Calculated properties

With PET-OMat-S (machine-learned potential), we obtain for L12 AlCu<sub>3</sub> an enthalpy of formation of -0.18 eV atom⁻¹. In experiments on AlCu3 (phase not stated), the formation enthalpy is -16.8 kcal/mol (298 K).
Calculations on neutral interstitial titanium (Ti<sub>i</sub>) in CSnTi<sub>2</sub> MAX phase (32-atom cell) with GGA-PBE yield a D(E) averaged from about 0.4 eV below to about 0.4 eV above E<sub>F</sub> of 0.553 states/eV per atom.
With PET-OMAD-S (machine-learned potential), we obtain for chalcopyrite As<sub>2</sub>CdSn an enthalpy of formation of -0.09 eV atom⁻¹. In experiments on As2CdSn (I-42d), the formation enthalpy is -60.7 kJ/mol.
Calculations on N<sub>3</sub>NbZr<sub>2</sub>(10-10) (#164) (8.3 Å film) with optB88-vdW yield a D(E) averaged from about 0.2 eV below to about 0.2 eV above E<sub>F</sub> of 0.566 states/eV per atom.
Calculations on CaGa2Si2 (I4/mmm) with MACE-MPA-0 (machine-learned potential) yield an enthalpy of formation of -0.16 eV atom⁻¹.
Calculations on ordered GaSc<sub>0.5</sub>Al<sub>1.5</sub>BN<sub>4</sub> (#8) with MACE-MPA-0 (machine-learned potential) yield a compression modulus of 194 GPa.
With revPBE, we obtain for zinc blende GaP(1 1 0) (9.6 Å film) an ionization potential of 5.22 eV. As measured, it has an ionisation energy of 6.01 eV ((110) face).
Calculations on a neutral gallium vacancy (V<sub>Ga</sub>) (site 1 of 3) in Ga<sub>3</sub>O<sub>6</sub>Sc (#8) (30-atom cell, from the pure elements) with r2SCAN meta-GGA (remark: doubtful: it includes the strain energy of another functional's geometry) yield a defect formation enthalpy ΔH<sub>f</sub> of 9.03 eV.
Calculations on phosphorus-site selenium (Se<sub>P</sub>) in a sheet of BrPZn<sub>2</sub> (11.1% Se) with GGA-PBEsol yield a distance between the outermost atomic planes of 3.638 Å, an avg. dopant–NN distance (4 neighbors) of 2.449 Å and a change in the in-plane area per atom of 1.327 %.
With GGA-PBEsol, we obtain for AlGaInSb<sub>3</sub>(11-20) (#156) (6.6 Å film) a surface energy of 0.54 J/m^2.
Calculations on sulfur-site chlorine (Cl<sub>S</sub>) in a sheet of NbS<sub>2</sub> (1 in 24) with GGA-PBEsol yield a D(E) averaged from about 0.4 eV below to about 0.4 eV above E<sub>F</sub> of 0.435 states/eV per atom.
With DFT-LDA, we obtain for MoSTe (#8) a volume per atom of 21.2 Å³/atom.
Calculations on ordered CuIn<sub>0.5</sub>Al<sub>0.5</sub>O<sub>2</sub> (#164) with GGA-PBEsol yield an a-axis length of 3.068 Å, a unit-cell parameter c of 11.51 Å, a volumetric mass density of 5.890 g/cm^3, a mean NN distance of 1.889 Å and a smallest interatomic separation of 1.830 Å.
Calculations on a neutral niobium-on-tantalum antisite defect (Nb<sub>Ta</sub>) in C<sub>4</sub>HfNbTa<sub>2</sub> (#12) (32-atom cell, from the pure elements) with GGA-PBEsol yield a defect formation enthalpy ΔH<sub>f</sub> of 0.13 eV.
With r2SCAN meta-GGA, we obtain for C<sub>6</sub>SiSn<sub>5</sub> (#157) a volume per atom of 14.9 Å³/atom.
With PBE+D3(BJ), we obtain for a sheet of MoNbS<sub>4</sub> (#8) (1 layer) a mean NN distance of 2.421 Å, a distance between the outermost atomic planes of 3.135 Å, an a-axis length of 3.245 Å and a unit-cell parameter b of 5.625 Å.
With DFT-LDA, we obtain for In2SeS (P-3m1) a Hill-averaged shear modulus G<sub>H</sub> of 16.84 GPa, a Hill Young's modulus E<sub>H</sub> of 43.18 GPa, a C11 of 73.27 GPa, a C12 of 25.50 GPa and a C13 of 16.52 GPa.
Calculations on B1 BaTe(1 1 0) (12.5 Å film) with HSE06@PBE yield a theoretical band-gap energy of 1.97 eV.
With DFT-LDA, we obtain for F<sub>3</sub>In(11-20) (#167) (13.5 Å film) an electron affinity χ of 7.24 eV.
Calculations on a neutral Cu interstitial in NaInSe2 (R-3m) (28-atom cell, from the pure elements) with GGA-PBEsol yield a defect formation enthalpy ΔH<sub>f</sub> of 1.06 eV.
Calculations on the (100) surface of Ag2S (Cmcm) (9.3 Å film) with PET-OMat-S+D3(BJ) (machine-learned potential) yield a surface energy of 0.56 J/m^2.
With GGA-PBEsol, we obtain for ordered LiTa<sub>0.5</sub>Nb<sub>0.5</sub>O<sub>3</sub> (#146) an a-axis length of 5.138 Å, a unit-cell parameter c of 13.79 Å, a volumetric mass density of 6.062 g/cm^3, a mean NN distance of 1.932 Å and an average distance between Li and its 6 nearest neighbours of 2.152 Å.
Calculations on scheelite-type GeO<sub>4</sub>Zr with GGA-PBE yield a volume per atom of 10.9 Å³/atom. As measured, GeO4Zr (I41/a) has a volume of 10.41 Å³/atom (diffraction).
Calculations on the (11-20) surface of LiNiSSe (P3m1) (5.2 Å film) with PET-OMat-S (machine-learned potential) yield a surface energy of 0.56 J/m^2.
Calculations on the (001) surface of PdSi (P213) (9.8 Å film) with optB88-vdW (remark: doubtful: it includes the strain energy of another functional's geometry) yield a surface energy of 0.76 J/m^2.
Calculations on Al4AsPS3 (P-6m2) with GGA-PBE yield a D(E) averaged from about 0.4 eV below to about 0.4 eV above E<sub>F</sub> of 0.159 states/eV per atom, a Hill-averaged shear modulus G<sub>H</sub> of 14.67 GPa, a Hill Young's modulus E<sub>H</sub> of 41.33 GPa, a C11 of 150.6 GPa, a C12 of 72.27 GPa and a C13 of 39.33 GPa.
With r2SCAN+SOC, we obtain for a neutral zirconium-on-hafnium antisite defect (Zr<sub>Hf</sub>) in HfN<sub>3</sub>TiZr (#44) (30-atom cell) a D(E) averaged from about 0.4 eV below to about 0.4 eV above E<sub>F</sub> of 0.382 states/eV per atom.
Calculations on the (010) surface of Ga3AlN4 (Cm) (8.0 Å film) with GGA-PBE yield an ionization potential of 5.74 eV.
With HSE06@PBE, we obtain for zinc blende SZn a theoretical widest gap in the density of states around E<sub>F</sub> of 3.386 eV and a theoretical ε(lowest unoccupied) − ε(highest occupied) of 3.386 eV. When it is measured, the band gap is 3.6 eV (β, 0 K).
With revPBE, we obtain for platinum-site zinc (Zn<sub>Pt</sub>) (site 1 of 3) in tetragonal AlPt<sub>3</sub> (#127) (8.33% Zn) a D(E) averaged from about 0.4 eV below to about 0.4 eV above E<sub>F</sub> of 0.376 states/eV per atom.
Calculations on GaLuO<sub>3</sub> (#155) with HSE06 hybrid DFT yield a theoretical band-gap energy of 4.80 eV.
Calculations on Co2NiRhAg4Cu8 (P4mm) with GGA-PBEsol yield a volume per atom of 12.7 Å³/atom.